Simulation summary

Within r2SCAN, V3MnIr4 (Cmmm) is found to have a maximum local magnetic moment of 3.27 μ_B, a saturation magnetization of 0.05 T, a magnitude of the spin polarization at the Fermi level of 21 % and a lowest energy among non-FM spin configurations, referenced to FM of 21 meV per magnetic atom.
Nd5Sb3 (P63/mcm) was studied in r2SCAN (remark: 4f moments left out; the magnetic order is undecided), where its maximum local magnetic moment equals 0.21 μ_B, its saturation magnetization equals 0.05 T, its magnitude of the spin polarization at the Fermi level equals 12 % and its lowest energy among non-FM spin configurations, referenced to FM equals 1 meV per magnetic atom.
Within r2SCAN, tetragonal IrCo$_4$ (I4/m, No. 87) is found to have a maximum local magnetic moment of 2.04 μ_B, a saturation magnetization of 1.71 T, a magnitude of the spin polarization at the Fermi level of 59 % and a lowest energy among non-FM spin configurations, referenced to FM of 187 meV per magnetic atom.
rhombohedral Ba$_3$Cr$_2$O$_8$ (barium chromate(V)) (R$\bar{3}$m, No. 166) was studied in r2SCAN+rVV10 (remark: the magnetic order is undecided), where its maximum local magnetic moment equals 0.74 μ_B and its saturation magnetization equals 0.00 T.
Within r2SCAN+rVV10, orthorhombic CrLuB$_4$ (Pbam, No. 55) is found to have a maximum local magnetic moment of 1.49 μ_B, a saturation magnetization of 0.00 T, a magnitude of the spin polarization at the Fermi level of 0.00 % and a lowest energy among non-FM spin configurations, referenced to FM of -188 meV per magnetic atom.
Fe5Al2Ge (I4/mmm) was studied in r2SCAN, where its maximum local magnetic moment equals 2.66 μ_B, its saturation magnetization equals 0.00 T, its magnitude of the spin polarization at the Fermi level equals 0.00 % and its lowest energy among non-FM spin configurations, referenced to FM equals -32 meV per magnetic atom.
Y(CO3)2 (I-42d) was studied in r2SCAN, where its maximum local magnetic moment equals 0.13 μ_B, its saturation magnetization equals 0.11 T, its magnitude of the spin polarization at the Fermi level equals 100 % and its lowest energy among non-FM spin configurations, referenced to FM equals 42 meV per magnetic atom.
Within r2SCAN, triclinic Fe$_{13}$Ge$_2$ (P$\bar{1}$, No. 2) is found to have a maximum local magnetic moment of 2.81 μ_B, a saturation magnetization of 2.17 T, a magnitude of the spin polarization at the Fermi level of 32 % and a lowest energy among non-FM spin configurations, referenced to FM of 77 meV per magnetic atom.
Ba2CuGe2O7 (P-421m) was studied in HSE06, where its maximum local magnetic moment equals 0.77 μ_B, its saturation magnetization equals 0.00 T and its lowest energy among non-FM spin configurations, referenced to FM equals -1 meV per magnetic atom.
triclinic CrMgLa$_2$O$_6$ (P$\bar{1}$, No. 2) was studied in r2SCAN (remark: the magnetic order is undecided), where its maximum local magnetic moment equals 1.62 μ_B, its saturation magnetization equals 0.20 T and its lowest energy among non-FM spin configurations, referenced to FM equals -3 meV per magnetic atom.
monoclinic BaV$_2$O$_{10}$As$_2$ (Cc, No. 9) was studied in r2SCAN+U (remark: the magnetic order is undecided), where its maximum local magnetic moment equals 0.72 μ_B, its saturation magnetization equals 0.00 T and its lowest energy among non-FM spin configurations, referenced to FM equals -1 meV per magnetic atom.
orthorhombic CdNi$_2$Sr (Pmma, No. 51) was studied in r2SCAN (remark: the magnetic order is undecided), where its maximum local magnetic moment equals 0.20 μ_B, its saturation magnetization equals 0.04 T, its magnitude of the spin polarization at the Fermi level equals 9 % and its lowest energy among non-FM spin configurations, referenced to FM equals 0.0 meV per magnetic atom.
Within r2SCAN, rhombohedral Zn$_3$Ni$_4$Mn (R$\bar{3}$m, No. 166) is found to have a maximum local magnetic moment of 3.66 μ_B, a saturation magnetization of 0.67 T, a magnitude of the spin polarization at the Fermi level of 22 % and a lowest energy among non-FM spin configurations, referenced to FM of 28 meV per magnetic atom.
Within r2SCAN, TaVC2 (R-3m) is found to have a maximum local magnetic moment of 0.57 μ_B, a saturation magnetization of 0.00 T, a magnitude of the spin polarization at the Fermi level of 0.00 % and a lowest energy among non-FM spin configurations, referenced to FM of -10.5 meV per magnetic atom.
Within HSE06, orthorhombic V$_2$GdO$_4$ (Pnma, No. 62) is found to have a maximum local magnetic moment of 6.85 μ_B, a saturation magnetization of 0.00 T and a lowest energy among non-FM spin configurations, referenced to FM of -51 meV per magnetic atom.
monoclinic MnZnSi$_2$O$_6$ (P2$_1$/c, No. 14) was studied in r2SCAN+U (remark: the magnetic order is undecided), where its maximum local magnetic moment equals 4.15 μ_B, its saturation magnetization equals 0.00 T and its lowest energy among non-FM spin configurations, referenced to FM equals -1 meV per magnetic atom.
Within r2SCAN, hexagonal ZnNi$_6$Sb (P$\bar{6}$m2, No. 187) (remark: the magnetic order is undecided) is found to have a maximum local magnetic moment of 0.32 μ_B, a saturation magnetization of 0.00 T, a magnitude of the spin polarization at the Fermi level of 0.00 % and a lowest energy among non-FM spin configurations, referenced to FM of -4 meV per magnetic atom.
cubic W$_7$OsZn$_8$Ba$_{16}$O$_{48}$ (Fm$\bar{3}$m, No. 225) was studied in r2SCAN (remark: the magnetic order is undecided), where its maximum local magnetic moment equals 0.84 μ_B, its saturation magnetization equals 0.02 T and its lowest energy among non-FM spin configurations, referenced to FM equals 0.0 meV per magnetic atom.
Within HSE06, La2Mn6Rh7WO24 (P-1) is found to have a maximum local magnetic moment of 4.06 μ_B, a saturation magnetization of 0.19 T and a lowest energy among non-FM spin configurations, referenced to FM of -4 meV per magnetic atom.
monoclinic Al$_5$Co$_2$Ti$_2$Zr$_2$ (P2/m, No. 10) was studied in r2SCAN, where its maximum local magnetic moment equals 0.85 μ_B, its saturation magnetization equals 0.00 T, its magnitude of the spin polarization at the Fermi level equals 0.00 % and its lowest energy among non-FM spin configurations, referenced to FM equals -17 meV per magnetic atom.
Within r2SCAN0, trigonal WHf$_5$Sr$_{24}$O$_{36}$ (P$\bar{3}$, No. 147) (remark: the magnetic order is undecided) is found to have a maximum local magnetic moment of 0.87 μ_B and a saturation magnetization of 0.02 T.
Within r2SCAN, MoMnAs2 (P21/m) is found to have a maximum local magnetic moment of 3.73 μ_B, a saturation magnetization of 0.00 T, a magnitude of the spin polarization at the Fermi level of 0.00 % and a lowest energy among non-FM spin configurations, referenced to FM of -86 meV per magnetic atom.
orthorhombic Mn$_2$EuB$_6$ (Immm, No. 71) was studied in r2SCAN, where its maximum local magnetic moment equals 6.61 μ_B, its saturation magnetization equals 0.00 T, its magnitude of the spin polarization at the Fermi level equals 0.00 % and its lowest energy among non-FM spin configurations, referenced to FM equals -115 meV per magnetic atom.
Experimentally, MnSb2O4 (P42/mbc) has an ordered moment of 4.32 μB (for Mn, 5 K, neutron powder diffraction). tetragonal MnSb$_2$O$_4$ (P4$_2$/mbc, No. 135) was studied in r2SCAN, where its maximum local magnetic moment equals 4.15 μ_B, its saturation magnetization equals 0.00 T and its lowest energy among non-FM spin configurations, referenced to FM equals -39 meV per magnetic atom.